Crystal	Symmetry	System	Functional	Remark	Result	experiment
Co1 Fe3 Mn1 Pd3	P-4m2	-	DFT-PBEsol	-	electronic density of states near the Fermi level (within about 0.2 eV) 0.689 states/eV per atom; electron spin polarization in an energy window around EF -50.07 %; largest single-site spin moment (m_max) 3.503 Bohr magnetons	-
NiAs-type CrAs	P63/mmc	-	DFT (LDA)	-	magnetic moment per atom 1.13 μB/atom	CrAs (zincblende, F-43m): saturation moment per atom 1.5 μB (film, 300 K, epitaxial on GaAs(001), field in plane, SQUID magnetometry)
Mg1 N8 Si2 Sn2 Zn3	C2	+2.4% uniaxial strain along [100], other dimensions held	DFT-PBE	-	nearest-neighbor distance averaged over all atoms 1.895 Å; min. Sn–1NN distance 2.085 Å; longest Sn–neighbour distance in the first coordination sphere 2.101 Å	-
S1 Se1 Sn2	-	isolated sheet	DFT-PBE	-	electron effective mass m* 0.19 m0	-
beta-NaS	-	+1% uniaxial strain along [0001], other dimensions held	DFT-PBE	-	minimum optical phonon frequency ω_min at the Γ point (imaginary modes negative) 63.67 cm-1	-
Hf1 N2 Ti1	P-6m2	+0.75% shear strain between [11-20] and [1-100]	MACE-MPA-0 (machine-learned potential)	-	energy difference ΔE with respect to the unstrained lattice 0.323 meV atom⁻¹; shear stress component 1.299 GPa	-
cristobalite-type GeO2	P41212	-	DFT-PBE	-	atomic volume 15.8 Å³/atom	GeO2 (P42/mnm): volume 9.23 Å³/atom (diffraction)
EuCo9In2	P4/mbm	-	PBE+U	-	enthalpy of formation 0.05 eV atom⁻¹	-
Mo1 O6 W1	Imma	+3.6% uniaxial strain along [001], other dimensions held	DFT (LDA)	-	nearest-neighbor distance averaged over all atoms 1.810 Å; min. W–1NN distance 1.741 Å; longest W–neighbour distance in the first coordination sphere 1.895 Å	-
chalcopyrite ZnGeAs2	-	-	DFT (LDA)	-	atomic volume 21.7 Å³/atom	volume 22.40 Å³/atom (diffraction)
Hf2 Mo1 N3	Immm	-	DFT-r2SCAN	-	electronic density of states near the Fermi level (within about 0.2 eV) 0.365 states/eV per atom	-
Ge2 Pb9 Sn3	R3m	-	PET-OMat-S (machine-learned potential)	-	atomic volume 39.1 Å³/atom	-
B2 MgAg	-	-	r2SCAN+D4	-	electronic density of states near the Fermi level (within about 0.2 eV) 0.273 states/eV per atom; Fermi-surface average of vF 13.41 10⁵ m/s	-
Pb3SeO6	Cmcm	-	vdW-DF-C09	doubtful	mh* (harmonic average over directions) 3.233 m0	-
Ga1 Na1 Se1 Te1	-	isolated sheet	DFT-r2SCAN	doubtful	workfunction 4.77 eV	-
Ge1 Sb2 Se4	-	isolated sheet	DFT-HSE06	-	calculated Eg (direct) 0.620 eV	-